According to DFT-r2SCAN, Zn3Te2S (Cmc21) has a hole mass (harmonic mean over directions) of 0.391 m_e.

At the DFT-PBEsol level, a sheet of Mo2S3Te (+1.5% biaxial strain in its plane) shows a mean electron effective mass of 0.47 m_e.

At the MACE-MPA-0 (machine-learned potential) level, BaNa2S2 (P-3m1) shows a bulk modulus of 36 GPa.

According to DFT (LDA), rock-salt GaN ((001)-plane biaxial strain: -3%) has a lowest optical phonon at the zone centre (negative if imaginary) of -156.4 cm⁻¹.

At the LDA (VWN) level, L21 Ni2MnGa shows a density of states within about 0.2 eV of the Fermi level of 0.707 states/eV per atom, a mean Fermi velocity of 4.147 10⁵ m/s, a spin polarisation near the Fermi level of -31.88 % and a largest spin moment on one atom of 3.268 μB. As measured, it has an ordered moment of 3.05 μB (for Mn, 220 K, powder neutron diffraction).

At the DFT-PBE level, HgZnSn2O6 (R3) ((0001)-plane biaxial strain: +2.4%) shows a lattice constant a of 5.655 Å, a lattice constant c of 14.40 Å, a density of 7.486 g/cm³, a mean distance to the nearest neighbour of 2.119 Å, a shortest distance from O to its first shell of neighbours of 2.091 Å and a longest distance from O to its first shell of neighbours of 2.408 Å.

According to MS2, Sc2AlN3 (Immm) has a volume of 10.5 Å³/atom.

According to PET-OMat-S (machine-learned potential), scrutinyite-type SnO2 (-1.5% [100] uniaxial strain) has a volume of 12.3 Å³/atom. Measurements on unstrained SnO2 (P42/mnm) find a volume of 11.91 Å³/atom (diffraction).

According to DFT-r2SCAN, TiWAl (P-6m2) (P = 7.5 GPa) has a volume of 15.2 Å³/atom.

At the Stillinger-Weber (force field) level, ordered Hg0.375Zn0.625S (P3m1) shows an elastic constant C44 of 22.39 GPa.

According to DFT (LDA), Sn4SiGe3 (P3m1) (+1.5% biaxial strain in the (0001) plane) has a density of states within about 0.2 eV of the Fermi level of 0.085 states/eV per atom, an energy relative to the unstrained cell of 4.601 meV/atom and a mean in-plane stress, positive in tension of 1.783 GPa.

At the DFT-r2SCAN level, IrPt (Cmmm) shows a lattice constant a of 2.671 Å, a lattice constant b of 4.763 Å, a lattice constant c of 4.753 Å, a density of 21.27 g/cm³, a mean distance to the nearest neighbour of 2.671 Å and a shortest distance from Pt to another atom of 2.671 Å.

At the DFT (LDA) level, MnB4 (Immm) (ferromagnetic (001) sheets with alternating magnetization) shows a largest spin moment on one atom of 0.546 μB.

According to MEAM (force field), L11 CoPt (R-3m) (-1.5% uniaxial strain along [0001]) has a volume of 13.5 Å³/atom. In experiments on unstrained CoPt (P4/mmm), the volume is 13.34 Å³/atom (diffraction).

At the DFT-PBEsol level, Ti9Nb (P-6m2) (-3% [0001] uniaxial strain) shows a density of states within about 0.2 eV of the Fermi level of 1.280 states/eV per atom, an energy relative to the unstrained cell of 7.725 meV/atom and a uniaxial stress, positive in tension of -4.519 GPa.

At the PBE0@PBE level, a 2D slab of Ga4TeSeS2 (in-plane strain: +2%, biaxial) (remark: doubtful) shows an ionization energy of 6.71 eV.

At the DFT-PBE level, Ga6N5P (Cm) shows a shortest distance from N to its first shell of neighbours of 1.965 Å and a longest distance from N to its first shell of neighbours of 2.063 Å.

According to MACE-MPA-0 (machine-learned potential), ZnNiPCl (I-4m2) has a formation energy of -0.25 eV/atom.

At the DFT-PBE level, wurtzite AlP shows a shear modulus (Hill average) of 45.64 GPa, a Young's modulus (Hill average) of 115.7 GPa, an elastic constant C11 of 150.0 GPa, an elastic constant C12 of 56.20 GPa and an elastic constant C13 of 40.87 GPa.

According to HSE06@PBE, PbHgS2 (R3m) has a calculated band gap of 1.01 eV.

At the WC level, MgZn3S2Se2 (P3m1) (P = 2 GPa) shows a calculated band gap of 1.77 eV.

According to PBE+D3(BJ), δ-HAlO2 (Pnnm) has an energy relative to the Pnma structure of 27.40 meV/atom.

According to r2SCAN+rVV10+SOC, Hf3Mo3C2N4 (P-3m1) (remark: doubtful: it includes the strain energy of another functional's geometry) has a formation energy of -0.60 eV/atom.

According to DFT-PBE, TiMo (Cmmm) has a lattice constant a of 3.178 Å, a lattice constant b of 4.663 Å, a lattice constant c of 4.304 Å, a density of 7.487 g/cm³ and a mean distance to the nearest neighbour of 2.675 Å.

At the DFT-PBEsol level, MgO (R-3m) ((0001)-plane biaxial strain: +1%) shows a lattice constant a of 2.994 Å, a lattice constant c of 59.15 Å, a density of 3.497 g/cm³, a mean distance to the nearest neighbour of 2.117 Å, a shortest distance from O to its first shell of neighbours of 2.109 Å and a longest distance from O to its first shell of neighbours of 2.160 Å. As measured, unstrained MgO (periclase, Fm-3m) has a density of 3.6 g/cm³ (specific gravity).

According to PBE0@PBE, ordered In0.5Ga0.5P (P3m1) (-1.6% [0001] uniaxial strain) has a calculated smallest direct gap of 2.037 eV. In the lab, unstrained In0.5Ga0.5P (alloy, F-43m) shows a band gap of 1.9 eV (298 K, direct, random alloy (disordered Ga/In)).

According to DFT-r2SCAN, ZrN (P63/mmc) has a lowest optical phonon at the zone centre (negative if imaginary) of 174.8 cm⁻¹.

At the DFT-PBEsol level, TiO2 (P3221) (using the SnO2 cell parameters) shows a mean electron effective mass of 1.76 m_e. When unstrained TiO2 (anatase, I41/amd) is measured, the electron mass is 1 m_e (smallest effective mass, slightly oxygen-deficient).

According to PET-OMat-S (machine-learned potential), cubic WO3 (under biaxial strain of +1.5% in the (001) plane, other dimensions fixed) has a lowest optical phonon at the zone centre (negative if imaginary) of -136.1 cm⁻¹.

At the rev-vdW-DF2 level, Cu2OBr2 (Pmmm) shows a formation energy of -0.36 eV/atom.

At the rev-vdW-DF2 level, SnTaTe4 (P-6m2) shows a density of states within about 0.2 eV of the Fermi level of 0.846 states/eV per atom.

At the PBE+U level, CuZnCrF6 (P-31c) shows a volume of 12.2 Å³/atom.